Calculated properties

With r²SCAN, we obtain for Ru2PS (Pmm2) a calculated bandgap of 0.0 eV. Calculations on HfTi3Si4 (Pm) (-0.75% biaxial strain in the (001) plane) with PET-OMAD-S (machine-learned potential) yield an average volume per atom of 15 A^3/atom. Calculations on ordered Cd0.5Mg0.5S (No. 156) with r²SCAN+rVV10 (remark: without LO-TO splitting) yield a highest-frequency Γ mode without LO–TO splitting of 335 cm^-1. With rSCAN, we obtain for Co3 Fe3 Pt2 (No. 47) (uniaxial strain ∥ [100]: +2.25%, transverse dimensions constant) a net spin moment of 1.9 Bohr magnetons per atom. Calculations on a 2D form of ordered MoTe1.5S0.5 with PBE+SOC (remark: doubtful) yield an E_vac − E_CBM of 4.1 eV. Calculations on FeCl2 (C2/m) (on the lattice of MnCl2) with LDA yield a maximum local spin moment of 3.347 Bohr magnetons. Experimentally, unstrained FeCl2 (hexagonal, R-3m) has an ordered moment of 4.4 μB (for Fe, neutron diffraction). With r²SCAN, we obtain for Cr1 F6 K1 Rb1 (No. 186) a maximum local spin moment of 1.950 Bohr magnetons. Calculations on δ-MoN (P63mc) (+2.25% uniaxial strain along [0001], other dimensions held) with LDA yield a density of states within about 0.4 eV of the Fermi energy of 0.434 states/eV per atom. With MACE-MPA-0 (machine-learned potential), we obtain for Cd1 In2 O6 Si1 (No. 123) (at 16 GPa) an average volume per atom of 11 A^3/atom. Calculations on H1 V2 (No. 12) (+3% (001) biaxial strain, out-of-plane dimension fixed) with GGA-PBEsol yield a density of states within about 0.2 eV of the Fermi energy of 0.724 states/eV per atom, an average electron speed at the Fermi level of 3.359 10⁵ m/s, a strain energy of 22.41 meV per atom and a direction-averaged in-plane stress σip (positive for tension) of 11.96 GPa. Calculations on Au1 F4 Na1 (No. 140) (-1% equibiaxial strain in (110)) with PBE0@PBE yield a calculated lowest direct band-gap energy E_dir of 4.866 eV. Calculations on VZrCN (R3m) with rev-vdW-DF2 (remark: doubtful: it includes the strain energy of another functional's geometry) yield a formation enthalpy of -1.1 eV/atom. With GGA-PBE, we obtain for MnPdPtNi (Pmmm) (at 8 GPa) a maximum distance from Pt to its first-shell neighbors of 2.701 Å and a volume change of -4.022 %. With GGA-PBEsol, we obtain for Ag1 In2 Ni1 Pd1 (No. 156) (-0.75% equibiaxial strain in (0001)) a lattice constant a of 4.320 Å, a c of 5.429 Å, a ρ of 9.511 g/cm3, a mean distance to the closest neighbouring atom of 2.628 Å, a smallest first-neighbour distance of palladium of 2.705 Å and a maximum distance from Pd to its first-shell neighbors of 2.888 Å. Calculations on MgCuO2 (P-6m2) with GGA-PBEsol (remark: doubtful: a missing or small moment may come from starting with too little spin, or none) yield a density of states within about 0.2 eV of the Fermi energy of 0.452 states/eV per atom and an average electron speed at the Fermi level of 2.910 10⁵ m/s. With GGA-PBE, we obtain for Mo1 Zn7 (No. 225) an average volume per atom of 14 A^3/atom. With GGA-PBEsol, we obtain for ordered Ba0.5Ca0.5Si2 (No. 10) a density of states within about 0.2 eV of the Fermi energy of 0.230 states/eV per atom. Calculations on a 2D form of Bi2 S3 with LDA yield an E_vac − E_CBM of 5.5 eV. With GGA-PBE, we obtain for Al2 Cu1 (No. 164) an average volume per atom of 15 A^3/atom. Measurements on Al2 Cu1 (I4/mcm) find a volume of 14.96 Å³/atom (diffraction). With LDA, we obtain for Co7 Ge6 V4 (No. 229) a ρ of 8.620 g/cm3, a mean distance to the closest neighbouring atom of 2.380 Å, a lattice constant a of 7.401 Å and an average V-site bond length (12 nearest neighbors) of 2.635 Å. Calculations on Nb1 Si4 Ti1 (No. 22) (-2.25% (001) biaxial strain, out-of-plane dimension fixed) with PET-OMat-S (machine-learned potential) yield a strain energy of 17.51 meV per atom and a direction-averaged in-plane stress σip (positive for tension) of -8.961 GPa. With r²SCAN+rVV10, we obtain for Mo1 O6 Ta3 (No. 146) a density of states within about 0.2 eV of the Fermi energy of 0.516 states/eV per atom. Calculations on In6 N5 P1 (No. 156) with GGA-PBEsol yield a formation enthalpy of 0.0 eV/atom. With r²SCAN, we obtain for a 2D form of S1 Se1 Sn1 (biaxially strained in plane by -1.2%) (remark: doubtful) an ionisation energy of 6.3 eV. Calculations on Ag4 In1 Mg3 (No. 166) (+1% (0001) biaxial strain, out-of-plane dimension fixed) with vdW-DF2 yield a density of states within about 0.2 eV of the Fermi energy of 0.288 states/eV per atom. Calculations on ordered Ge0.25Si0.75 (No. 11) with r²SCAN yield an average volume per atom of 21 A^3/atom. With MACE-MPA-0 (machine-learned potential), we obtain for Ba2TiTaO6 (P4/mmm) (-3% biaxial strain in the (110) plane, other dimensions held) a strain energy of 31.65 meV per atom and a direction-averaged in-plane stress σip (positive for tension) of -13.53 GPa. Calculations on Mg2Si (Fm-3m) with HSE03 yield a calculated bandgap of 0.5 eV. As measured, it has a band gap of 0.77 eV (extrapolated to 0 K). Calculations on ordered ZnS0.75Se0.25 (No. 156) (uniaxial strain ∥ [11-20]: +2%, transverse dimensions constant) with Stillinger-Weber (force field) yield a strain energy of 3.076 meV per atom and a stress along the uniaxial loading direction (positive for tension) of 2.421 GPa. Calculations on defect chalcopyrite CdAl2S4 (I-4) (+2% biaxial strain in the (110) plane, other dimensions held) with PET-MAD-S 1.6+D3(BJ) (machine-learned potential) yield a strain energy of 6.036 meV per atom and a direction-averaged in-plane stress σip (positive for tension) of 2.072 GPa. Calculations on Mg1 Mn1 Te2 (No. 115) with GGA-PBEsol (remark: not the ground state) yield a formation enthalpy of -0.4 eV/atom. Calculations on Fe1 O1 (No. 225) with GGA-PBEsol yield a density of states within about 0.2 eV of the Fermi energy of 0.643 states/eV per atom, an average electron speed at the Fermi level of 3.033 10⁵ m/s, a spin polarization near the Fermi level of -93.03 %, a GH of 47.85 GPa, an E_VRH of 133.4 GPa and a second-order elastic constant C11 of 316.0 GPa. In the lab, it shows a shear modulus of 47 GPa (wüstite, 298 K, polycrystalline average) and a C11 of 217 GPa (cubic, single crystal, nonstoichiometric wüstite, zero-pressure value of linear fit below 4.7 GPa, GHz ultrasonic interferometry).